Calculated properties

VTi2SiC4 (space group P3m1) was studied in TM (remark: doubtful: the cell isn't fully relaxed), where its theoretical band gap equals 0.0 eV. Within GGA-PBEsol, trigonal LaPdPt2Si2 (space group No. 164) is found to have a density of states within about 0.2 eV of the Fermi level of 0.423 states/eV per atom, a shear modulus (Hill average) of 51.40 GPa, a Young's modulus (Hill average) of 138.4 GPa, an elastic constant C11 of 258.1 GPa, an elastic constant C12 of 141.3 GPa and an elastic constant C13 of 102.2 GPa. Within HSE, wurtzite BP is found to have a theoretical band gap of 1.7 eV. In the lab, BP (F-43m) shows a band gap of 2.0 eV (298 K). Within MACE-MPA-0+D3(BJ) (machine-learned potential), rhombohedral Bi2Se6Sr3 (space group No. 166) (remark: without LO-TO splitting) is found to have a highest zone-center phonon frequency of 196 cm⁻¹. Within HSE, AgIn2NiBi2 (space group F222) is found to have a theoretical band gap of 0.0 eV. hexagonal CInMoTi (space group No. 186) was studied in PET-OMat-S (machine-learned potential), where its volume equals 15 Å³ per atom. Within DFT-LDA, Bi2O2Se (space group I4/mmm) (at 2.5 GPa) is found to have a volume of 17 Å³ per atom. In experiments on Bi2O2Se (I4/mmm) at ambient pressure, the volume is 18.49 Å³/atom (diffraction). Within HSE, tetragonal Ga2MgN4Sn (space group No. 121) is found to have an elastic constant C13 of 134.4 GPa, an elastic constant C33 of 239.8 GPa, an elastic constant C44 of 126.4 GPa, a Poisson's ratio (Hill average) of 0.279, a longitudinal speed of sound in a polycrystal of 7.076 km/s and a transverse speed of sound in a polycrystal of 3.919 km/s. Within r²SCAN, monoclinic S3Sn2Tl2 (space group No. 12) is found to have a hole mass (harmonic mean over directions) of 0.186 m_e and a highest zone-centre vibration of the computed cell of 270.6 cm⁻¹. InB3As4 (space group P-4m2) was studied in PET-MAD-S 1.6 (machine-learned potential) (remark: without LO-TO splitting), where its highest zone-center phonon frequency equals 673 cm⁻¹. trigonal Al4AsB2P5 (space group No. 156) (-0.75% biaxial strain in the (0001) plane) was studied in HSE, where its lowest optical phonon at the zone centre (negative if imaginary) equals 61.37 cm⁻¹. L12 Rh3Ta was studied in sX-LDA, where its density of states within about 0.2 eV of the Fermi level equals 0.372 states/eV per atom and its mean Fermi velocity equals 7.466 10⁵ m/s. Within r²SCAN, TiAg (space group Pmma) (+1.2% biaxial strain in the (010) plane) (remark: doubtful) is found to have an energy relative to the unstrained cell of 2.033 meV/atom. hexagonal Cl2INa (space group No. 194) was studied in HSE, where its theoretical band gap equals 2.6 eV. tetragonal CrNi2Pd (space group No. 123) was studied in optB88-vdW, where its net magnetic moment equals 0.6 μB per atom. Within HSE, tetragonal AlCa3CdMg (space group No. 139) is found to have a density of states within about 0.4 eV of the Fermi level of 0.517 states/eV per atom, a shear modulus (Hill average) of 20.40 GPa, a Young's modulus (Hill average) of 50.16 GPa, a highest zone-centre vibration of the computed cell of 215.3 cm⁻¹, an energy of mixing from Ca3Mg2Al and Ca3Cd2Al in the P4/mmm structure of 1.412 meV/atom and a Poisson's ratio (Hill average) of 0.229. tetragonal CoPtSi4 (space group No. 123) was studied in HISS, where its volume equals 14 Å³ per atom. Within r²SCAN, TaSi2 (space group P4/nmm) is found to have a theoretical band gap of 0.0 eV. In experiments on TaSi2 (P6222), the band gap is 0 eV (a metal, no gap). Within r²SCAN, orthorhombic Fe2HfMn2Si4Zr (space group No. 21) (+3.6% shear strain between [010] and [001]) is found to have a net magnetic moment of 1.0 μB per atom. La4PAsSb2 (space group P2/m) (+1% uniaxial strain along [001], other dimensions held) was studied in HISS+SOC, where its density of states within about 0.2 eV of the Fermi level equals 0.049 states/eV per atom, its energy relative to the unstrained cell equals 1.162 meV/atom and its uniaxial stress, positive in tension equals 1.161 GPa. Within DFT-LDA, Cs2Na3LiAsP (space group Pm) is found to have a formation energy of -0.4 eV per atom. Within MS1, scheelite-type ErO4V is found to have a net magnetic moment of 0.5 μB per atom. Ba2BeN2 (space group I4/mmm) (-0.75% uniaxial strain along [100]) was studied in revTPSS, where its volume equals 20 Å³ per atom. Within rev-vdW-DF2, trigonal BGaNP (space group No. 156) (-4.5% biaxial strain in the (10-10) plane) is found to have an energy relative to the unstrained cell of 68.29 meV/atom and a mean in-plane stress, positive in tension of -21.73 GPa.